[PBEsol] orthorhombic Hf2WTiO8 [Cmm2, #35], -3.6% [001] uniaxial strain: volume per atom = 11.5 Å³ per atom
[RPBE] CuSbF4 [Cmmm], at 12 GPa: volume per atom = 13.9 Å³ per atom
[PBE] LaYAl2O6 [R32] (remark: doubtful): hole effective mass (harmonic mean over directions) = 1.008 mₑ
[PBEsol] orthorhombic Au2CuIn [Pmmm, #47]: density ρ = 14.39 g/cm^3, average nearest-neighbor distance = 2.833 Å, unit cell dimension a = 3.952 Å, mean distance between the copper site and the 12 closest atoms = 2.859 Å
[PBE] HfZr2N3 [Immm]: volume per atom = 12.0 Å³ per atom
[EAM (force field)] 4H-Cu, +1% [11-20] uniaxial strain (remark: without LO-TO splitting): highest phonon wavenumber at q = 0 (without LO–TO splitting) = 259 cm-1
[PET-MAD-S 1.6 (machine-learned potential)] antiperovskite Sc3InN [Pm-3m], -3% biaxial strain in the (001) plane: E(ε) − E(0) = 21.13 meV atom⁻¹, average in-plane normal stress (+ tensile, − compressive) = -7.080 GPa
[PBEsol] monoclinic Pb3ZrTi2O9 [Cm, #8]: unit cell dimension a = 10.07 Å, lattice parameter b = 5.612 Å, lattice parameter c = 6.969 Å, density ρ = 8.038 g/cm^3, average nearest-neighbor distance = 2.015 Å, ∠(a, c) of the conventional cell = 92.16 deg
[HSE03] tetragonal Lu2NbVO8 [I-4, #82]: calculated direct band gap = 4.060 eV
[RPBE] cubic Sb [Pm-3m, #221]: volume per atom = 30.8 Å³ per atom; vs experiment: volume 31.55 Å³/atom (diffraction)
[PBEsol] HfZrO3Te, atomically thin sheet, uniaxial strain εxx = +1%, x ∥ shortest lattice vector: E(ε) − E(0) = 0.846 meV atom⁻¹, σ2D (uniaxial, tensile positive) = 1.458 N/m
[PBEsol] rhombohedral LiAsO3 [R-3c, #167]: volume per atom = 11.0 Å³ per atom; vs experiment: LiAsO3 (R-3): volume 9.48 Å³/atom (diffraction)
[PET-OMat-S (machine-learned potential)] TlAgNiF4 [I4mm]: lowest zone-centre optic mode frequency (negative when imaginary) = -32.54 cm-1
[PBE] tetragonal AuBi3 [P4/mmm, #123]: ΔHf = 0.19 eV atom⁻¹
[PBE] cubic BaZrO3 [Pm-3m]: me* = 0.50 mₑ
[HSE06@PBE] HfZrSn2Se8 [C2], -2% biaxial strain in the (010) plane (remark: doubtful: the step to a band edge, which was taken from another method's bands, may not hold here): calculated direct band gap = 1.674 eV